We ran PET-OMat-S (machine-learned potential) on the (0001) facet of hexagonal Na<sub>3</sub>Sb (slab thickness = 4.8 Å) and found that its specific surface energy is 0.26 J/m2. When SrSn2Pb in P4/mmm is calculated with WC, the B<sub>0</sub> is 43 GPa. We ran optB88-vdW on the (100) surface of GeSi3 in P2/m (19.2 Å film, hydrogen-capped) (remark: doubtful: it includes the strain energy of another functional's geometry) and found that its surface energy γ relative to the bulk crystal and gas-phase H<sub>2</sub> is 0.351 J/m2. We ran PBE on Al<sub>7</sub>InP<sub>4</sub>As<sub>2</sub>Sb<sub>2</sub> in Cm, #8 and found that its direction-averaged hole mass m<sub>h</sub> (harmonic mean) is 0.261 m_0. When a neutral Rb vacancy (20-fold site) in Rb2Hf2O5 in P4/mmm (36-atom cell, from the pure elements) is calculated with PET-OMat-S+D3(BJ) (machine-learned potential), the ΔE<sub>f</sub> is 2.67 eV. We ran PBE on the (101) facet of CuAl2-type Ta<sub>2</sub>Ni (slab thickness = 5.7 Å) and found that its specific surface energy is 2.71 J/m2. We ran HSE06 on the point defect Hf<sub>La</sub> (site 1 of 3) in Cs<sub>3</sub>La<sub>3</sub>Si<sub>2</sub>I<sub>4</sub> in Cc, #9 (on 1 of 6 sublattice sites) (remark: doubtful) and found that its calculated max. energy gap near E<sub>F</sub> is 0.649 eV. We ran PBE on the (110) facet of zinc-blende TiC (slab thickness = 10.0 Å) and found that its calculated min. direct gap is 0.491 eV. We ran SevenNet-0 (machine-learned potential) on In2GaAl3P6 in P31m and found that its Debye temperature from elastic constants is 358.8 K. Measurements on bulk GeBi2Te4 (R-3m) find a band gap of 0.18 eV. We ran HSE03 on a sheet of GeBi2Te4 in R-3m (1 layer) and found that its calculated min. direct gap is 1.303 eV. When Ta<sub>2</sub>Mo<sub>3</sub> in Fmmm, #69 is calculated with PBE (remark: without LO-TO splitting), the highest optical phonon frequency at Γ is 245 cm⁻¹. We ran PBE on Ta<sub>2</sub>NbC<sub>3</sub> in P-3m1, #164 and found that its single-crystal elastic constant C33 is 543.3 GPa, its single-crystal elastic constant C44 is 246.8 GPa, its VRH Poisson's ratio is 0.228, its polycrystalline P-wave velocity is 7.020 km s⁻¹, its speed of sound (shear waves, polycrystal) is 4.167 km s⁻¹ and its Debye temperature from elastic constants is 613.4 K. When the point defect Sn<sub>Sc</sub> in thortveitite (Sc<sub>2</sub>Si<sub>2</sub>O<sub>7</sub>) in C2/m, #12 (on 1 of 10 sublattice sites) is calculated with r2SCAN, the total spin moment m<sub>s</sub> of the cell is 1 μ_B and the maximum site-projected spin moment is 0.185 μ_B. We ran optB88-vdW on a 2D slab of AlSe in C2/m, #12 (2 monolayers) and found that its conduction band minimum below the vacuum level is 3.48 eV. In experiments on InTe (P63/mmc), the band gap is 2.1 eV (film, 1 layer, scanning tunnelling spectroscopy). We ran LDA on a sheet of InTe in P-6m2 (3 layers) and found that its calculated energy band gap is 0.57 eV. We ran PBEsol on the (10-10) facet of Co<sub>2</sub>PtSi<sub>6</sub> in P-3m1, #164 (slab thickness = 6.6 Å) and found that its calculated energy band gap is 0.00 eV. When Cd<sub>2</sub>MgZn<sub>7</sub>Te<sub>10</sub> in Pm, #6 is calculated with LDA, the direction-averaged hole mass m<sub>h</sub> (harmonic mean) is 0.228 m_0. In the lab, LiF (Fm-3m) shows a surface energy of 0.34 J/m² (experimental). We ran PBE on the (001) facet of griceite (LiF) (slab thickness = 4.0 Å) (remark: doubtful: it includes the strain energy of another functional's geometry) and found that its specific surface energy is 0.25 J/m2. In experiments on undoped Sb2SeTe2 (R-3m), the band gap is 0.34 eV (296 K, optical transmission). When the point defect Ti<sub>Sb</sub> in tetradymite-type Sb<sub>2</sub>SeTe<sub>2</sub> (with 12.5% titanium) is calculated with PBE+D3(BJ), the calculated max. energy gap near E<sub>F</sub> is 0.249 eV and the calculated gap between the highest occupied and lowest unoccupied levels is 0.000 eV. Experimentally, ZrN (fcc metal lattice, Fm-3m) has a formation enthalpy of -365.3 kJ/mol (298 K). When ZrN in P6<sub>3</sub>/mmc, #194 is calculated with PBE, the heat of formation is -1.71 eV atom⁻¹. We ran MACE-MPA-0 (machine-learned potential) on the point defect V<sub>Se</sub>[0] (next to 1 Ti and 2 Zr) in a sheet of ZrTiSe<sub>2</sub>Te<sub>2</sub> (36 atoms per supercell, pure elements as reference) and found that its ΔE<sub>f</sub> is 2.58 eV. We ran revPBE+D3(BJ) on Si<sub>2</sub>CGe in R3m, #160 and found that its electronic density of states near the Fermi level (within about 0.2 eV) is 0.230 states/eV per atom and its average v<sub>F</sub> is 8.376 10⁵ m/s. We ran PBEsol on ZrSnGeSiO<sub>8</sub> in I-4, #82 and found that its heat of formation is -2.44 eV atom⁻¹. We ran r2SCAN+SOC on a (11-20) film of NbN (about 8 Å thick, with Hf for the outermost Nb) and found that its electronic density of states near the Fermi level (within about 0.2 eV) is 0.567 states/eV per atom. We ran PBE on the (110) facet of Heusler Ni<sub>2</sub>MnSn in Fm-3m, #225 (slab thickness = 8.4 Å) and found that its electronic density of states near the Fermi level (within about 0.2 eV) is 0.623 states/eV per atom, its spin polarisation near the Fermi level is -30.04 % and its maximum site-projected spin moment is 4.036 μ_B. When TiMoGe<sub>2</sub>Si<sub>2</sub> in C2, #5 is calculated with r2SCAN, the volume is 14.6 A^3/atom. We ran PBEsol on the point defect Pd<sub>Ge</sub>[0] (next to 6 Pd and 3 Ti) in TiPdGe in P31m, #157 (27-atom supercell) and found that its electronic density of states near the Fermi level (within about 0.4 eV) is 0.686 states/eV per atom. In the lab, Sb2O5 (phase not stated) shows a band gap of 3.0 eV (anodic passive film on the metal). When Sb<sub>2</sub>O<sub>5</sub> in C2/c, #15 is calculated with r2SCAN (remark: doubtful), the calculated max. energy gap near E<sub>F</sub> is 1.226 eV and the calculated gap between the highest occupied and lowest unoccupied levels is 1.226 eV. When Ni (Fm-3m) is measured, the mean surface energy is 2.28 J/m² (crystal-vapor). We ran MACE-MPA-0 (machine-learned potential) on the (111) facet of Ni in Fm-3m, #225 (slab thickness = 10.2 Å) and found that its specific surface energy is 2.61 J/m2. We ran PBE on Ta substituting for W in HfZrW4 in F-43m (1 in 16) and found that its cell parameter a is 7.650 Å, its average bond length at the dopant site (6 nearest neighbors) is 2.729 Å and its relative variation of the volume per atom is 0.487 %. We ran PBEsol on the point defect Li<sub>i</sub>[0] in Pb<sub>5</sub>S<sub>4</sub>Se in C2/m, #12 (30-atom supercell) and found that its largest host-atom relaxation distance is 0.288 Å. We ran PBE on Cd<sub>3</sub>ZnTe<sub>4</sub> in P3m1, #156 and found that its cell parameter a is 4.593 Å and its unit-cell edge length c is 15.14 Å.